According to GGA-PBEsol, fergusonite NbLaO₄ (C2/c) (at 4 GPa) (remark: without LO-TO splitting) has a top optical phonon of 793 cm⁻¹. As measured, NbLaO4 (monoclinic fergusonite, C2/c) at ambient pressure has a highest zone-centre phonon of 803.4 cm⁻¹ (powder, 300 K, Raman spectroscopy).
According to PET-OMAD-S (machine-learned potential), rhombohedral BiAgTe₂ (R-3m) (remark: without LO-TO splitting) has a top optical phonon of 117 cm⁻¹.
According to GGA-PBE, trigonal PtRb₂C₂ (P-3m1) (lattice fixed to that of Cs₂PtC₂) (remark: without LO-TO splitting) has a top optical phonon of 1754 cm⁻¹. When unstrained PtRb2C2 (P-3m1) is measured, the highest zone-centre phonon is 1833 cm⁻¹ (powder, Raman).
At the GGA-PBEsol level, CdZn3S4 (Cm) (remark: without LO-TO splitting) shows a top optical phonon of 329 cm⁻¹.
At the MACE-MPA-0 (machine-learned potential) level, trigonal Sn₂CaGe₂ (P-3m1) (remark: without LO-TO splitting) shows a top optical phonon of 137 cm⁻¹.
At the GGA-PBEsol level, rhombohedral TiW₄ (R-3m) (remark: without LO-TO splitting) shows a top optical phonon of 293 cm⁻¹.
According to GGA-PBE, rock-salt LiBr (Fm-3m) (remark: without LO-TO splitting) has a top optical phonon of 142 cm⁻¹. Measurements on LiBr (Fm-3m) find a highest zone-centre phonon of 170 cm⁻¹ (film, far-infrared transmission).
At the MACE-MPA-0+D3(BJ) (machine-learned potential) level, rhombohedral B₂PSb (R3m) (remark: without LO-TO splitting) shows a top optical phonon of 570 cm⁻¹.
According to GGA-PBEsol, zinc blende AlAs (+1.5% equibiaxial strain in (110)) (remark: without LO-TO splitting) has a top optical phonon of 348 cm⁻¹. In experiments on unstrained AlAs (zinc blende, F-43m), the highest zone-centre phonon is 363 cm⁻¹ (Raman).
At the PET-OMat-S (machine-learned potential) level, AuCu3-type YIn3 (Pm-3m) (-0.5% biaxial strain in the (001) plane) (remark: without LO-TO splitting) shows a top optical phonon of 155 cm⁻¹.
According to GGA-PBEsol, Ga2YN3 (P3m1) (remark: without LO-TO splitting) has a top optical phonon of 699 cm⁻¹.
According to GGA-PBEsol, hexagonal diamond Si (P6₃/mmc) (remark: without LO-TO splitting) has a top optical phonon of 503 cm⁻¹. Measurements on it find a highest zone-centre phonon of 516 cm⁻¹ (4-layer polytype, powder, Raman at room temperature).
According to GGA-PBEsol, cubic Nb₂TaTi (Fm-3m) (remark: without LO-TO splitting) has a top optical phonon of 210 cm⁻¹.
At the GGA-PBEsol level, hexagonal VB₂ (P6/mmm) (lattice fixed to that of TaB₂) (remark: without LO-TO splitting) shows a top optical phonon of 802 cm⁻¹.
At the PET-MAD-S 1.6 (machine-learned potential) level, rhombohedral WVCP (R3m) (remark: without LO-TO splitting) shows a top optical phonon of 654 cm⁻¹.
At the GGA-PBEsol level, defect chalcopyrite Ga₂HgS₄ (I-4) (remark: without LO-TO splitting) shows a top optical phonon of 359 cm⁻¹.